First-principles data

A (10-12) slab of φ-Al10Mn3 was studied in r²SCAN, where its workfunction equals 4.18 eV.
tetragonal Al2B (I4/m, tetragonal) was studied in r²SCAN, where its net magnetic moment μ equals 0.00 Bohr magnetons per atom.
Within r²SCAN, tetragonal AlGa2Fe5 (I4/mmm, tetragonal) is found to have a largest local moment of 2.74 μB, a spontaneous magnetization of 1.41 T, a spin polarization ratio at the Fermi energy (absolute value) of 39 % and a lowest energy among non-FM spin configurations, referenced to FM of 23 meV per magnetic atom.
Within r2SCAN+rVV10, hexagonal Ni4MgS5 (P6_3/mmc, hexagonal) is found to have a calculated E_gap of 0.90 eV.
hexagonal Mn3Ti2Zr3 (P6/mmm, hexagonal) was studied in r²SCAN, where its heat of formation equals -0.08 eV per atom.
Within HSE06, monoclinic SbO2F (P2_1/c, monoclinic) is found to have a calculated E_gap of 3.22 eV.
Within r²SCAN, a (210) slab of cubic Sn2AgCs (Fd-3m, cubic) (remark: perhaps lowered by a distortion) is found to have a surface energy γ of 0.32 J m⁻².
orthorhombic FeHSe2 (Pca2_1, orthorhombic) was studied in r²SCAN (remark: the magnetic order is undecided), where its net magnetic moment μ equals 0.00 Bohr magnetons per atom.
monoclinic MnSrN2 (P2_1/c, monoclinic) was studied in r²SCAN, where its K_0 equals 77 GPa.
Within r²SCAN, ThFe2 (P63/mmc) is found to have a self-consistent r2SCAN anisotropy field of 27.9 T, a κ (magnetic hardness, r2SCAN, self-consistent) of 3.82, an upper bound on (BH)_max from self-consistent r2SCAN of 182 kJ/m³ and a r2SCAN saturation magnetization μ_0M_s of 0.96 T.
Mn4PtAl2B4O12 (I-42m) was studied in r2SCAN+U, where its G-modulus equals 55 GPa and its Young's modulus (Y) equals 146 GPa.
CuTiSbS4 (P3m1) was studied in r2SCAN+rVV10 (remark: the magnetic order is undecided), where its largest local moment equals 0.28 μB, its spontaneous magnetization equals 0.03 T, its spin polarization ratio at the Fermi energy (absolute value) equals 68 % and its lowest energy among non-FM spin configurations, referenced to FM equals 0.0 meV per magnetic atom.
Within r2SCANh, rhombohedral NbCuO3 (R3c, rhombohedral) is found to have a cell volume per atom of 11.0 Å3/atom. As measured, NbCuO3 (C2/m) has a volume of 13.54 Å³/atom (diffraction).
orthorhombic LiAlC2N4 (Pbcn, orthorhombic) was studied in diffusion Monte Carlo on cohesion (with LDA's fixed nodes), where its DMC atomization energy per atom equals 5.63 eV per atom.
CsVF3 (P63/mmc) was studied in r2SCAN+U, where its largest local moment equals 2.31 μB, its spontaneous magnetization equals 0.00 T and its lowest energy among non-FM spin configurations, referenced to FM equals -38 meV per magnetic atom.
Within r2SCAN+rVV10, Mg2O(CN2) (C2/m) is found to have a net magnetic moment μ of 0.00 Bohr magnetons per atom.
trigonal Ti3ScCu3O9 (P3, trigonal) was studied in r²SCAN, where its net magnetic moment μ equals 0.00 Bohr magnetons per atom.
Within r²SCAN, hexagonal VBaO3 (P6_3/mmc, hexagonal) is found to have a heat of formation of -2.98 eV per atom.
CoZnB (P6/mmm) was studied in r²SCAN, where its heat of formation equals 0.13 eV per atom.
Within r2SCAN+U, SrCuMn2O5 (P21/m) is found to have a cell volume per atom of 11.4 Å3/atom.
Within spin-polarised G₀W₀@HSE06 (with r2SCAN+U's spin-orbit coupling added), Cu2Ge3O8 (C2/m) is found to have a CBM spin splitting (G0W0+SOC, HSE06 starting point) of 0.00 eV, a G0W0(HSE06) quasiparticle gap including SOC of 4.80 eV and an offset of the lowest unoccupied d level above the conduction band edge from HSE06-based G₀W₀ including spin-orbit coupling of 0.00 eV.
Within a fit to the RPA's screening (on r2SCAN's bands), monoclinic AlPO4 (P2_1, monoclinic) is found to have an inverse screening radius of 1.32 Å⁻¹.
Within r2SCAN+rVV10, rhombohedral HfSiF8 (R-3m, rhombohedral) is found to have a net magnetic moment μ of 0.00 Bohr magnetons per atom.
Within r²SCAN, orthorhombic Ga2Cu2O5 (Cmc2_1, orthorhombic) is found to have a cell volume per atom of 9.7 Å3/atom.
CrTe (P42/mmc) was studied in r²SCAN, where its largest local moment equals 3.73 μB, its spontaneous magnetization equals 0.77 T and its lowest energy among non-FM spin configurations, referenced to FM equals 46 meV per magnetic atom. Measurements on CrTe (NiAs type, P63/mmc) find an ordered moment of 2.45 μB (for Cr). Measurements on CrTe (hexagonal pyrrhotite structure, P63/mmc) find a saturation magnetisation of 0.31 T (298 K).
Within r²SCAN, orthorhombic Pb2Mg3Na2 (Ibam, orthorhombic) is found to have a calculated density of 4.90 g/cm3, an energy relative to competing phases of -9 meV per atom, a cohesive energy of 2.07 eV per atom and a D(E_F) of 0.01 per eV per atom.
Within r²SCAN, monoclinic Be2GeON2 (P2_1, monoclinic) is found to have a net magnetic moment μ of 0.00 Bohr magnetons per atom.
Within r²SCAN, tetragonal Au2Cu3Ti (P4/mmm, tetragonal) is found to have a calculated density of 12.24 g/cm3, an energy relative to competing phases of 72 meV per atom, a cohesive energy of 4.04 eV per atom and a D(E_F) of 0.41 per eV per atom.
triclinic CoBiBa2O5 (P1, triclinic) was studied in r2SCAN+U, where its largest local moment equals 2.43 μB, its spontaneous magnetization equals 0.00 T and its lowest energy among non-FM spin configurations, referenced to FM equals -9.1 meV per magnetic atom.
monoclinic FeTlO2 (P2_1, monoclinic) was studied in r²SCAN, where its cell volume per atom equals 18.7 Å3/atom.
Within r2SCAN+U, orthorhombic Sn2FeZn2MgO8 (P222_1, orthorhombic) is found to have a K_0 of 159 GPa.
Within r²SCAN, tetragonal NiW3 (P4/nmm, tetragonal) is found to have a cell volume per atom of 14.6 Å3/atom.